According to DFT-r2SCAN, As1 Ir1 Sn1 (Pmn2$_{1}$) has a volume of 19.4 Å³ per atom.
According to DFT-r2SCAN, K2NaVO4 (P21/m) has a static dielectric constant of 8.6.
According to HSE06+D3, Cd3S2Br2 (R-3m) has a formation energy of -0.82 eV per atom.
At the r²SCAN+rVV10, averaged at 300 K level, In2IBr (P4/mmm) shows a mean hole mass of 0.26 mₑ.
As measured, CuI (F-43m) has an electron mass of 0.33 m_e. At the r²SCAN+D4 level, rhombohedral CuI (R-3m) shows a mean electron effective mass of 0.26 electron masses.
At the DFT-r2SCAN level, Li2 O6 Ta1 V1 (R3) shows a net magnetic moment of 0.00 μB per atom.
According to r²SCAN+rVV10, C1 Pa2 S3 (Pccm) has a volume of 19.3 Å³ per atom.
When WSe2 (P63/mmc) is measured, the density is 9.2 g/cm³. At the optB86b-vdW level, 3R-tungsten diselenide shows a density of 9.16 g/cm³ and an energy above competing phases of -551 meV/atom.
According to DFT-r2SCAN, P1 Rb1 Ru1 (P4/nmm) has a phonon-limited resistivity at 300 K along the best direction of 23.44 μΩ cm, a ratio of the highest to the lowest resistivity by direction of 3.61, a phonon-limited resistivity at 77 K by Ziman's formula in r2SCAN of 3.83 μΩ cm, a rise of the phonon-limited resistivity with temperature at 300 K in r2SCAN of 0.396 % per K, a Drude lifetime of the electrons at 300 K in r2SCAN of 27.6 fs and a plasma energy in r2SCAN of 2.40 eV.
According to r²SCAN+rVV10, Ba1 Cl4 (I4$_{1}$/amd) has a net magnetic moment of 0.00 μB per atom.
According to DFT-HSE06, ordered SnSe$_{0.5}$S$_{1.5}$ (R$\bar{3}$m) has a theoretical band gap of 1.62 eV.
At the DFT-r2SCAN level, Cs2SnF4 (Fmm2) shows a density of 4.34 g/cm³, an energy above competing phases of 38 meV/atom and a cohesive energy of 3.88 eV/atom.
At the DFT-r2SCAN level, Mo2Si3 (I4/mmm) shows a formation energy of -0.25 eV per atom.
According to DFT-r2SCAN, Cu1 P1 V1 (Pnma) has a density of 6.31 g/cm³, an energy above competing phases of 140 meV/atom, a cohesive energy of 4.46 eV/atom and a states at Fermi level of 0.29 per eV per atom.
According to r²SCAN+rVV10, tantalum oxytrifluoride (Cmcm) has a formation energy of -3.37 eV per atom.
According to DFT-HSE06, Ba2 Cl1 N1 (R$\bar{3}$m) has a theoretical least direct gap of 1.89 eV.
According to DFT-r2SCAN, NaLiUO4 (Pnma) has a net magnetic moment of 0.00 μB per atom.
At the DFT-HSE06 level, Li3Al2Nb3O12 (R-3) shows a theoretical least direct gap of 4.23 eV.
At the DFT-HSE06 level, Ba1 Ga2 Te4 (I$\bar{4}$) shows a theoretical band gap of 2.30 eV.
According to r²SCAN+rVV10, CsGdS4 (P4/nbm) has a largest atomic moment of 6.99 μB, a magnetisation of 0.00 T and a lead of parallel spins over the best other order of -4 meV per magnetic atom.
Measurements on Ba2Hg (I4/mmm) find a volume of 44.66 Å³/atom (diffraction). According to DFT-r2SCAN, Ba2Hg (I4/mmm) has a volume of 45.7 Å³ per atom.
According to DFT-r2SCAN, LiCaCo4Si4 (P4/mmm) has a density of 4.65 g/cm³, an energy above competing phases of 90 meV/atom, a cohesive energy of 4.52 eV/atom and a states at Fermi level of 0.42 per eV per atom.
According to r²SCAN+rVV10, Cl6Cs2NaSb double perovskite has a net magnetic moment of 0.00 μB per atom.
According to r²SCAN, with polar phonons by Feynman's polaron, B1 O3 Rh1 (R$\bar{3}$c) has a mass of the electrons' large polaron of 1.852 mₑ.
At the r²SCAN+rVV10 level, F3 O1 Sb1 (Cmc2$_{1}$) shows a volume of 12.9 Å³ per atom.
According to PBEsol, for the best-conducting or the mean polarisation, rutile rhodium dioxide (wavelength: 633, thickness: 200) (remark: above a zero of ε1 at 1.18 eV that is too damped to count) has an energy of the lowest plasmon for the best-conducting or the mean polarisation of 9.27 eV.
At the r²SCAN+rVV10 level, Ba1 Hg2 Na5 (P4/mmm) shows a width of the hyperbolic range of photon energy of 0.00 eV, a chroma C* of 5, a lightness L* of 92, a redness a* of 0.00, a yellowness b* of 5 and a least plasma energy over polarisations of 3.82 eV.
According to DFT-r2SCAN, Ba2 In1 La1 N1 (Cmcm) has a net magnetic moment of 0.00 μB per atom.
According to r²SCAN+rVV10, BaPtSb (P-6m2) has a least plasma energy over polarisations of 1.66 eV, a share of sunlight that a flat surface absorbs of 51 %, a plasmonic quality −ε1/ε2 at 633 nm of 0.43, a reflectance at 633 nm of 53 %, a transmittance of daylight through a film 10 nm thick of 55 % and a contrast of the reflectance between polarisations at 633 nm of 39 points.
At the a calculation of effective masses (r²SCAN on HSE06's structure, without spin-orbit coupling) level, Sr2AlSbO6 (R3) shows a hole mass in the lightest direction of 3.01 mₑ, a hole mass in the heaviest direction of 5.74 mₑ, a holes' distance to the next band at their edge of 0.24 eV, an electrons' least distance to the next band, among the states near their edge of 2.84 eV and a holes' least distance to the next band, among the states near their edge of 0.06 eV.
At the DFT-HSE06 level, gallium(III) telluride (Cc) shows a theoretical least direct gap of 1.58 eV.
At the r²SCAN+rVV10 level, boron oxide (P6$_{3}$/mcm) shows a net magnetic moment of 0.00 μB per atom.